AM05 predicts that BaMgF4 [Cmc21, no. 36] has an elastic constant C33 of 92.9 GPa, an elastic constant C44 of 19.9 GPa and an elastic constant C66 of 29.3 GPa.
r2SCAN+rVV10 gives sursassite (Mn2Al3Si3O11(OH)3) an elastic constant C33 of 290 GPa, an elastic constant C44 of 68.6 GPa and an elastic constant C66 of 93.7 GPa.
PBE+D3 predicts that RbCuZrSe3 [Cmcm, no. 63] has a calculated band gap of 0.2 eV. Experimentally, it has a band gap of 0.95 eV (diffuse reflectance).
r2SCANh, Reuss's bound, as under hydrostatic pressure gives R-phase BiFeO3 a bulk modulus of 102 GPa. In the lab, it shows a bulk modulus of 100 GPa (powder, synchrotron XRD in a diamond anvil cell at room temperature).
B3LYP gives Ba2BiInS5 [Cmc21] a calculated least direct gap of 3.01 eV.
BLYP gives BiMn2O5 [Pbam] a formation energy of -1.7 eV/atom.
HSE06+D3 gives SiP2O7 [Pa-3, no. 205] a calculated band gap of 8.1 eV.
HSE06 predicts that alpha-SnSe [Pnma, no. 62] (on the r2SCAN+rVV10 structure) has a calculated band gap of 1.0 eV. Measurements on it find a band gap of 0.9 eV (orthorhombic GeS type).
optB86b-vdW predicts that ThO2 [Fm-3m] has an elastic constant C33 of 360 GPa, an elastic constant C44 of 75.7 GPa and an elastic constant C66 of 75.7 GPa. As measured, it has a C44 of 79.48 GPa (fluorite, single crystal, 300 K, time-domain Brillouin scattering).
BLYP predicts that 1T-PtS2 (remark: it relaxed far from the starting structure) has a volume of 41 Å³/atom. In the lab, it shows a volume of 18.26 Å³/atom (diffraction).
optB88-vdW predicts that La2Zr2O7 [Fd-3m] has a calculated least direct gap of 4.02 eV.
AM05 gives TlBiTe2 [R-3m, no. 166] a lattice constant a of 4.517 Å and a lattice constant c of 23.363 Å. In experiments on it, a = 4.526, c = 23.12 Å (X-ray diffraction).
r2SCAN0 gives spinel ZnCo2O4 a volume of 9 Å³/atom.
MS2 predicts that Y2Mo4O15 [P21/c, no. 14] has a calculated band gap of 3.6 eV. When Y2Mo4O15 (P21/c) is measured, the band gap is 3.5 eV (monoclinic, powder, UV-vis diffuse reflectance).
LDA predicts that perovskite NdGaO3 (remark: the highest polar mode's) has a TO phonon at Γ of 601 cm⁻¹.
HSEsol predicts that BiO(IO3) [Pca21, no. 29] has a formation energy of -0.7 eV/atom.
r2SCAN predicts that hcp Hf has a volume of 22 Å³/atom. Measurements on Hf (P63/mmc) find a volume of 22.35 Å³/atom (diffraction).
PBEsol+U gives orthorhombic CuGeO3 [Pmma] (remark: on the crystal relaxed again in that, with a U of 7 eV on Cu) an electronic permittivity of 4.12. Measurements on it find an electronic permittivity of 3.5 (along x, axis labelled x in source).
B3LYP predicts that honeycomb Li2IrO3 has a formation energy of -1.6 eV/atom.
SCAN gives aluminate sodalite Ca4Al6WO16 [I-43m, no. 217] a volume of 15 Å³/atom. When it is measured, the volume is 14.85 Å³/atom (diffraction).
revTPSS predicts that YAuGe [P63mc, no. 186] has a longitudinal speed of sound of 4.25 km/s, a transverse speed of sound of 2.37 km/s and a Debye temperature of 287 K. When it is measured, the Debye temperature is 289 K (calorimetric, T^3 term of the low-temperature specific heat).
rev-vdW-DF2 predicts that α-Bi2O3 [P21/c] has a volume of 17 Å³/atom. In experiments on it, the volume is 16.47 Å³/atom (diffraction).
r2SCAN+rVV10 predicts that monoclinic NiWO4 has a cohesive energy of 6.15 eV per atom.
r2SCAN0 predicts that CdCl2-type NiCl2 has a formation energy of -1.6 eV/atom. Measurements on it find a formation enthalpy of -305.3 kJ/mol (298 K).
G0W0@HSE06 predicts that Mg2Pb [Fm-3m, no. 225] (on the r2SCAN structure) has a calculated band gap of 0.4 eV.
r2SCAN+D3 gives CeVO4 [I41/amd, no. 141] an elastic constant C33 of 289 GPa, an elastic constant C44 of 39.2 GPa and an elastic constant C66 of 7.1 GPa.
PBEsol predicts that rock-salt KCl [Fm-3m] (on the r2SCAN+rVV10 structure) (remark: on the structure from r²SCAN+rVV10, of the electrons alone, at long wavelengths) has a refractive index of 1.55 and a birefringence of 0.000. In the lab, KCl (Fm-3m) shows a refractive index of 1.4903 (face-centered cubic).
r2SCANh predicts that monoclinic SrAl2O4 (on the r2SCAN structure) has a calculated least direct gap of 5.85 eV. When it is measured, the band gap is 6.5 eV.
r2SCANh predicts that Ca2CuO3 [Immm, no. 71] has a bulk modulus of 128 GPa.
r2SCAN0 gives alpha′-Ga2S3 [Cc, no. 9] a formation energy of -0.9 eV/atom. Experimentally, it has a formation enthalpy of -516 kJ/mol (298 K, thermochemical tables).
rev-vdW-DF2 predicts that zinc-blende AlAs [F-43m] has a calculated band gap of 1.5 eV. Experiment gives it a band gap of 2.1 eV (zinc blende, photoresponse of surface barrier contact).
r2SCAN+rVV10 gives MnP-type NiSi an isotropic shear modulus of 93.3 GPa, an isotropic Young's modulus of 240 GPa, an isotropic Poisson's ratio of 0.284, an elastic constant C11 of 304 GPa, an elastic constant C12 of 180 GPa and an elastic constant C13 of 98.7 GPa. Experimentally, NiSi (Pnma) has a Young's modulus of 132 GPa (average for polycrystalline thin film).